monoclinic Si$_{2}$O$_{3}$I$_{2}$ in No. 5 was studied in r²SCAN+rVV10, where its atomic volume equals 26.2 Å³ per atom. Within r²SCAN+rVV10, orthorhombic Au$_{7}$As$_{3}$ in No. 36 (ISPIN = 1) is found to have an atomic volume of 19.4 Å³ per atom. Within DFT-r2SCAN, triclinic Zr$_{7}$CN$_{8}$ in No. 2 is found to have an atomic volume of 13.6 Å³ per atom. tetragonal MnCo$_{2}$Ir in No. 123 was studied in DFT-r2SCAN, where its atomic volume equals 12.3 Å³ per atom. hexagonal BiScIrO$_{6}$ in No. 188 was studied in r²SCAN+rVV10, where its atomic volume equals 13.2 Å³ per atom. Within r²SCAN+U+rVV10, CoSnWO6 in Pbcn is found to have an atomic volume of 11.0 Å³ per atom. Within DFT-r2SCAN, tetragonal V$_{3}$Rh$_{2}$ in No. 139 is found to have an atomic volume of 13.7 Å³ per atom. Er2Fe17H in R-3m was studied in DFT-r2SCAN, where its atomic volume equals 13.0 Å³ per atom. Na2Ga2Te3 in C2/m was studied in DFT-r2SCAN, where its atomic volume equals 30.0 Å³ per atom. Within DFT-r2SCAN, cubic Sc$_{3}$AlN$_{4}$ in No. 217 is found to have an atomic volume of 10.7 Å³ per atom. Within DFT-r2SCAN, cubic CuIn$_{3}$O$_{6}$ in No. 206 is found to have an atomic volume of 12.3 Å³ per atom. Within PBE0, low tridymite (SiO$_{2}$) in No. 9 is found to have an atomic volume of 15.4 Å³ per atom. In the lab, it shows a volume of 14.74 Å³/atom (298 K, diffraction). BiAs in R-3m was studied in r²SCAN+rVV10, where its atomic volume equals 28.7 Å³ per atom. monoclinic VNi$_{2}$Sn$_{2}$ in No. 14 was studied in DFT-r2SCAN, where its atomic volume equals 16.2 Å³ per atom. Within DFT-r2SCAN, orthorhombic NiPt in No. 51 is found to have an atomic volume of 13.2 Å³ per atom. Within optB86b-vdW, rhombohedral Ga$_{2}$GeSi$_{2}$Te$_{3}$ in No. 160 is found to have an atomic volume of 27.5 Å³ per atom.